First-principles data

At the PBE level, cubic V4GeS8 shows a V/N of 17.6 Å³ per atom. At the PBE level, TiSeN2S (I-4m2) (on the lattice of ZrSeN2S) shows an electronic density of states near the Fermi level (within about 0.2 eV) of 0.717 states/eV per atom. According to r²SCAN, Tl2PdFeF7 (Imma) has a net spin moment of 0.27 μB/atom. According to HSE06, a sheet of Cu2WS4 (strained +1% along both in-plane axes) has a calculated VBM–CBM gap of 2.29 eV. According to AM05, TiGeSi2O8 (No. 71) has a calculated VBM–CBM gap of 1.63 eV. According to rev-vdW-DF2, SnMoS4 (No. 187) (remark: without LO-TO splitting) has a top zone-centre optical mode of 418 cm⁻¹. According to optB88-vdW, AgCrO2 (No. 12) (-2% equibiaxial strain in (100)) has a net spin moment of 0.00 μB/atom. According to PBE, Ni4AuCuSn2 (No. 166) has a V/N of 14.4 Å³ per atom. According to LDA, TiSi2O6 (No. 21) (+3% equibiaxial strain in (001)) has a total energy per atom referenced to zero strain of 8.718 meV atom⁻¹ and an average in-plane stress (σ_xx + σ_yy)/2 (tensile > 0) of 3.081 GPa. At the LDA level, Li2AuBi (No. 225) shows a calculated density of 10.34 g/cm^3, a ⟨d_NN⟩ of 2.798 angstrom, a lattice parameter along the a axis of 6.462 angstrom and a mean bond length between the Au site and its 8 nearest neighbours of 2.798 angstrom. At the PET-OMAD-S (machine-learned potential) level, NbWMo2 (No. 6) (-1% equibiaxial strain in (001)) shows a total energy per atom referenced to zero strain of 3.276 meV atom⁻¹ and an average in-plane stress (σ_xx + σ_yy)/2 (tensile > 0) of -3.310 GPa. At the PBEsol level, Zr3N (No. 167) (-0.75% equibiaxial strain in (0001)) shows a DOS(E_F) of 0.832 states/eV per atom, a total energy per atom referenced to zero strain of 1.638 meV atom⁻¹ and an average in-plane stress (σ_xx + σ_yy)/2 (tensile > 0) of -1.896 GPa. According to r²SCAN, Pb2HfZrO6 (No. 160) (uniaxial strain ε = +1% along [11-20]) has a calculated VBM–CBM gap of 3.45 eV. At the PBEsol level, Nb3AlC2 (No. 194) shows a V/N of 13.2 Å³ per atom. At the SevenNet-0+D3(BJ) (machine-learned potential) level, SrCaHf2O6 (No. 123) shows a V/N of 13.8 Å³ per atom. At the HSE06@PBE level, wurtzite BN (uniaxial strain ε = -1.2% along [1-100]) shows a calculated smallest direct gap of 9.960 eV. Experiment gives BN (hexagonal (layered), P63/mmc) a smallest direct gap of 6.42 eV (film, 300 K, photocurrent excitation spectroscopy). According to PBEsol+D3(BJ), NiAs-type SnCu (P63/mmc) (+1% uniaxial strain along [0001]) has an electronic density of states near the Fermi level (within about 0.2 eV) of 0.324 states/eV per atom and a Fermi-surface average of v_F of 11.10 10⁵ m/s. According to PBEsol, a sheet of ZrSSe (strained +0.8% along both in-plane axes) has a ⟨d_NN⟩ of 2.596 angstrom, a thickness t measured between outermost atomic centres of 2.998 angstrom, a minimum distance from Zr to its nearest neighbors of 2.549 angstrom and a longest Zr–neighbour distance in the first coordination sphere of 2.690 angstrom. According to non-SCC DFTB (tight binding), 2H-SiC (No. 186) (12 GPa, wurtzite starting geometry) has a V/N of 10.1 Å³ per atom. Experimentally, SiC (P63mc) at ambient pressure has a volume of 10.34 Å³/atom (diffraction). According to GW (G0W0 from PBEsol), rock-salt PbTe (No. 225) has a calculated smallest direct gap of 0.972 eV. In experiments on PbTe (Fm-3m), the smallest direct gap is 0.32 eV (rocksalt, 300 K, direct). At the TPSS level, HfMoO4F2 (Pmmm) (at 2 GPa) shows a calculated VBM–CBM gap of 0.00 eV. At the PBE level, Mg3SSeTe (No. 156) (under 0.5 GPa) shows a V/N of 27.5 Å³ per atom. According to MACE-MPA-0 (machine-learned potential), Ta3V2N5 (Amm2) has a heat of formation of -0.98 eV atom⁻¹. At the PBE level, In3GaP4 (I422) (at 0.5 GPa) shows a V/N of 20.4 Å³ per atom. At the PBE level, CaMg2Sb2 (P-3m1) (+2.4% uniaxial strain along [1-100]) shows a lattice parameter along the a axis of 4.766 angstrom, a unit cell dimension c of 7.543 angstrom, a calculated density of 3.776 g/cm^3, a ⟨d_NN⟩ of 2.958 angstrom, a minimum distance from Sb to its nearest neighbors of 2.879 angstrom and a longest Sb–neighbour distance in the first coordination sphere of 3.327 angstrom. Experimentally, unstrained CaMg2Sb2 (Al2CaSi2 type, P-3m1) has a density of 3.95 g/cm³ (direct density measurement). Experimentally, unstrained CaMg2Sb2 (CaAl2Si2 type, trigonal, P-3m1) has a = 4.66, c = 7.58 Å (literature diffraction). At the HSE06@PBE level, GaTaAs2Br2 (Pm) (at 1 GPa) shows a calculated smallest direct gap of 1.117 eV. At the PBEsol+D3(BJ) level, Na2Ba2H3F3 (No. 115) (under 3 GPa) shows a harmonic mean of the directional hole effective masses of 1.592 mₑ. According to LDA (VWN), CoMn (No. 166) (+1.2% shear deformation between [11-20] and [0001]) (remark: doubtful) has a maximum spin magnetic moment on a single atom of 0.000 Bohr magnetons. According to PBE, HfTaFe4 (P63mc) (-0.75% biaxial strain in the (0001) plane) has a V/N of 13.4 Å³ per atom. At the r²SCAN level, CrMoN2 (No. 164) (uniaxial strain ε = +1.5% along [1-100]) shows a calculated VBM–CBM gap of 0.00 eV. According to PBE, ZnSiO3 (No. 12) has a V/N of 9.9 Å³ per atom. When ZnSiO3 (C2/c) is measured, the volume is 11.05 Å³/atom (diffraction). According to MACE-MPA-0 (machine-learned potential), niningerite (MgS) (+1.5% equibiaxial strain in (001)) has a total energy per atom referenced to zero strain of 3.332 meV atom⁻¹ and an average in-plane stress (σ_xx + σ_yy)/2 (tensile > 0) of 1.933 GPa.